First-principles data

monoclinic LiAs3O8 (C2/m), biaxially strained by +3% in the (001) plane | r²SCAN | electron effective mass: 0.51 m0
hexagonal Sn2MnZr6 (P-62m) | r²SCAN | ΔEf: -0.36 eV per atom
orthorhombic ordered Mg0.5Zn0.5S (Pmc21), uniaxial strain ∥ [010]: -3.6% | r²SCAN | cell volume per atom: 20.8 Å^3/atom
Ti2Fe2Rh2ZnAl (P-4m2) | AM05 | density of states within about 0.2 eV of the Fermi energy: 0.872 states/eV per atom | electron spin polarization in an energy window around EF: -35.40 % | largest on-site spin moment: 0.262 μB
IrNi4Ag3 (P3m1) | GGA-PBEsol | magnetization M: 0.36 μB/atom
1T-PdS2 (P-3m1) | rev-vdW-DF2 | ΔEf: -0.34 eV per atom; vs experimental value: PdS2 (Pbca): formation enthalpy -81 kJ/mol (298 K, thermochemical tables)
tetragonal Ni4Pt4RuFe (P4mm), biaxially strained by -0.75% in the (110) plane | HSEsol | calculated E_gap: 0.00 eV
V2AuAl (I4/mmm) | GW (G0W0 from PBEsol) (remark: doubtful) | Fermi velocity averaged over the Fermi surface: 3.813 10⁵ m/s